* tetragonal In₃PSb₂ in I4/mmm: PBE atomic volume 26.6 Å³ per atom
* monoclinic Ta₃Al₃N₈ in Pm: SevenNet-l3i5 (machine-learned potential) bulk elastic modulus 107 GPa
* orthorhombic Mg₃CdS₂Se₂ in Cmm2, +1.5% (001) biaxial strain: HSE06@PBE calculated bandgap 3.15 eV
* tetragonal GeBi₂Se₂Te₂ in I4̄m2: HSE06 (remark: doubtful: the step to a band edge, which was taken from another method's bands, may not hold here) calculated bandgap 0.00 eV
* defect chalcopyrite Ga₂CdSe₄: PW91 atomic volume 26.7 Å³ per atom [measured: volume 25.28 Å³/atom (diffraction)]
* Sn2Si2CGe3 in Pm: PBE+D3 atomic volume 22.0 Å³ per atom
* GaAl3O6 in R3, +1.8% shear strain between [11-20] and [0001]: PBE calculated bandgap 4.79 eV [measured: GaAl3O6 (alloy, R-3c): band gap 7.88 eV (film, XPS energy-loss onset)]
* BaSrZr2O6 in Amm2, +1.5% uniaxial strain along [010]: PBEsol (remark: doubtful: differences from other cells or methods may come from unequal k-meshes, smearings or other settings) average electron effective mass 0.53 m0
* CsCl-type TlI: PBE+SOC calculated direct gap E_g,dir 1.822 eV [measured: TlI (Cmcm): band gap 2.79 eV]
* rutile-type FeF₂, uniaxial strain ε = -0.5% along [001]: r2SCAN0 magnetic moment per atom 0.00 μ_B/atom [measured: FeF2 (amorphous): saturation moment per atom 1.3 μB (film, approximate; saturated at high field, below 21 K, magnetization)]
* tetragonal ZrGeO₄ in I4₁/a: GW (G₀W₀@PBE) calculated bandgap 5.79 eV
* AgSbTe2 in P42/mmc: MACE-MPA-0 (machine-learned potential) relative energy E_rel (reference: P4/mmm structure) 69.72 meV/atom
* cubic Laves phase Mn₂Zr: PBE atomic volume 14.4 Å³ per atom
* rhombohedral Sn₂SiC in R3m: LDA atomic volume 19.0 Å³ per atom
* Pb2SSe in Amm2: rVV10 calculated bandgap 0.68 eV [measured: PbS0.5Se0.5 (alloy, Fm-3m): band gap 0.33 eV (300 K)]
* trigonal GeSi₅ in P3m1: PET-OMat-S (machine-learned potential) atomic volume 20.9 Å³ per atom